Computed values

[MACE-MPA-0 (machine-learned potential)] Ce1 Cu1 Ge2 Mn1 (I-4m2): enthalpy of formation = -0.46 eV/atom
[DSH] strontium indate (I4/mmm): calculated electronic band gap = 3.09 eV; vs observed: SrIn2O4 (tunnel structure, Pnma): band gap = 3.6 eV
[r²SCAN] Ag1 K2 S6 Yb3 (C2/m) (remark: doubtful: a missing or small moment may come from starting with too little spin, or none): density of states within about 0.4 eV of the Fermi energy = 2.675 states/eV per atom
[mBEEF] Co1 Pd1 (Pm-3m) (remark: doubtful: the run may have ended in a false, metastable or unconverged electronic or spin state): density of states within about 0.2 eV of the Fermi energy = 1.894 states/eV per atom, average band velocity magnitude at EF = 2.003 10⁵ m/s, spin polarisation of the electronic states near the Fermi level = -91.48 %, highest spin moment of any atom = 2.188 μB; vs observed: Co1 Pd1 (alloy, Fm-3m): ordered moment = 2 μB (for Co, neutron diffuse scattering)
[r²SCAN+SOC] Mo1 Pd8 (I4/mmm), +1.5% (001) biaxial strain, out-of-plane dimension fixed (remark: doubtful: the average over energy may be far from the value at the Fermi level itself, and can even change the other way): density of states within about 0.2 eV of the Fermi energy = 0.815 states/eV per atom
[r²SCAN+D3(BJ)] Al2 Se5 (C2/m), external pressure of 3 GPa: directional harmonic mean hole mass ⟨1/mh*⟩⁻¹ = 0.777 m₀
[PBEsol] Co7 Mo6 (R-3m), external pressure of 1.5 GPa: lattice parameter a = 4.680 Å, cell parameter along the c axis = 25.09 Å, calculated density = 10.35 g/cm3, ⟨dNN⟩ = 2.442 Å, minimum first-shell coordination distance d_min of Co = 2.336 Å, longest Co bond length in the first coordination shell = 2.823 Å; vs observed: Co7 Mo6 (μ, R-3m) at ambient pressure: a = 4.762, c = 25.61 Å
[r²SCAN+rVV10] lead sulphide (R3m): conduction-band effective mass = 0.88 m₀; vs observed: PbS (Fm-3m): electron mass = 0.1 m_e
[evGW0@r²SCAN] chalcopyrite silver indium diselenide: calculated minimum direct band gap = 0.718 eV, median optical transition energy E_med = 4.764 eV; vs observed: band gap = 1.18 eV
[PET-OMat-S (machine-learned potential)] Ag2 Hg2 S4 Ti1 (I-42m): lowest zone-center optical phonon frequency (negative if imaginary) = -55.24 cm^-1
[PBEsol] Au1 Co1 Na2 O4 (Pm): cell volume per atom = 14.0 Å³ per atom
[HSE06] Fe1 Ni2 Pt3 (P-1), C2/m configuration: magnetic moment = 1.10 μB per atom
[HSE06] lithium gallium oxide (R-3m): cell volume per atom = 10.8 Å³ per atom; vs observed: LiGaO2 (Pna21): volume = 10.75 Å³/atom (diffraction)
[HSE06] O6 Pb2 Sc1 Ta1 (P4/mbm), -1% [100] uniaxial strain: calculated minimum direct band gap = 2.868 eV, E_strained − E_unstrained = 1.046 meV/atom, σ (uniaxial, tension positive) = -2.320 GPa
[LDA] Mn1 Ru1 (P4/mmm): enthalpy of formation = 0.09 eV/atom
[PBEsol] As1 B4 P3 (R3m): elastic constant C13 = 43.56 GPa, elastic constant C33 = 398.7 GPa, elastic constant C44 = 140.8 GPa, VRH Poisson's ratio = 0.140, empirical Vickers hardness estimate = 23.13 GPa, speed of sound (longitudinal, polycrystalline) = 10.03 km s⁻¹